Crystal & Space group & System & Functional & Remark & Volume [Å3/atom] & expt. \\
\hline
La3Ni2S6 & I4/mmm & +2.4% biaxial strain in the (001) plane & PBEsol & - & 21.6 & - \\
Zn-Ga-Mg compound Zn$_2$GaMg & Pmma & - & r²SCAN & - & 16.4 & - \\
MgIrF6 & R-3 & - & LDA & - & 11.0 & - \\
HfZrSi$_2$O$_8$ & P422 & - & r²SCAN & - & 9.6 & - \\
zirconium carbide (Zr$_6$C) & P$\bar{3}$1m & - & HISS & - & 21.3 & - \\
potassium nickel oxide (K$_3$NiO$_2$) & P4$_2$/mnm & -2% biaxial strain in the (110) plane & PET-OMat-S (machine-learned potential) & - & 21.3 & unstrained K3NiO2 (P41212): volume 21.34 Å³/atom (diffraction) \\
C$_8$O$_4$Te$_2$ & Pnnm & - & rVV10 & - & 16.0 & - \\
Zr-Ag-Sn compound ZrAgSn & P$\bar{6}$2m & - & PBEsol & - & 20.1 & - \\
titanium platinum nickel germanide (Ti$_3$Pt$_2$NiGe$_3$) & P3m1 & - & r²SCAN-L & - & 16.8 & - \\
Pr$_2$Fe$_2$O$_3$Se$_2$ & I4/mmm & -1.5% biaxial strain in the (001) plane & PET-OMat-S (machine-learned potential) & - & 17.6 & - \\
CaMg5Se6 & C2/m & +1.6% biaxial strain in the (100) plane & HSE06 & - & 21.8 & - \\
bismuth selenide (Bi$_3$Se$_4$) & R$\bar{3}$m & -2% biaxial strain in the (0001) plane & GFN1-xTB (tight binding) & doubtful: it relaxed to a cell whose proportions differ from the given one's by over 8% & 25.6 & unstrained Bi3Se4 (R-3m): volume 29.67 Å³/atom (diffraction) \\
Ru-Cu-Al compound RuCuAl$_4$ & P4/mmm & - & r²SCAN & - & 16.3 & - \\
Sr2ScAuO6 & Fm-3m & - & HSE06 & - & 12.9 & - \\
cobalt palladium germanide (Co$_3$Pd$_2$Ge$_3$) & P3m1 & - & r²SCAN+rVV10 & doubtful & 13.5 & - \\
zirconium ruthenium platinum silicide (Zr$_2$RuPt$_3$Si$_4$) & P$\bar{4}$m2 & - & MS-PBEl & - & 15.9 & - \\
Y$_4$Cu$_4$Se$_3$STe$_4$ & Pm & - & PBEsol & - & 25.0 & - \\
rubidium silver mercury telluride (RbAgHgTe$_2$) & I$\bar{4}$m2 & - & PBEsol & - & 30.9 & - \\
Cd$_3$Hg$_5$S$_4$Se$_4$ & P3m1 & - & r²SCAN & - & 27.5 & - \\
CV2 & Pbcn & +1% uniaxial strain along [100] & r²SCAN & - & 10.9 & unstrained CV2 (Pbcn): volume 10.99 Å³/atom (diffraction) \\
Ta-Rh compound Ta$_5$Rh & Cmmm & +1% uniaxial strain along [100] & r²SCAN+D3(BJ)-ATM & - & 17.1 & - \\
Sr-Ag-Al-In compound Sr$_{12}$Ag$_2$AlIn & Cmmm & - & r²SCAN & - & 43.2 & - \\
AsOFCl$_2$ & P2$_1$/c & at 1 GPa & rev-vdW-DF2 & - & 21.1 & - \\
MoSe2 & P-6m2 & at 1 GPa & rev-vdW-DF2 & - & 20.6 & - \\
Ga₂Rh₂U & Fmmm, orthorhombic & - & PBEsol & - & 17.0 & - \\
lead tin magnesium sulfide (Pb$_2$Sn$_2$MgS$_5$) & R3m & - & PET-OMAD-S (machine-learned potential) & - & 23.2 & - \\
Nb-Ni compound Nb$_5$Ni$_2$ & I4/mmm & at 16 GPa & PET-MAD-S 1.6 (machine-learned potential) & - & 14.6 & - \\
Cd$_4$Hg$_3$S$_2$Se$_5$ & R3m & - & r²SCAN & - & 22.7 & - \\
In$_2$Ga$_2$STe$_5$ & Cm & - & HSE06 & - & 33.1 & - \\
Ni-Au-In-Bi compound Ni$_3$AuInBi & P$\bar{6}$m2 & - & HISS+SOC & - & 16.1 & - \\
Co-Pt compound CoPt$_3$ & Pm$\bar{3}$m & -0.75% uniaxial strain along [110] & MEAM (force field) & - & 14.3 & unstrained CoPt3 (Pm-3m): volume 14.06 Å³/atom (diffraction) \\
scandium indium aluminum nitride (Sc$_3$In$_2$Al$_2$N$_7$) & R3m & - & HSE06 & - & 10.8 & - \\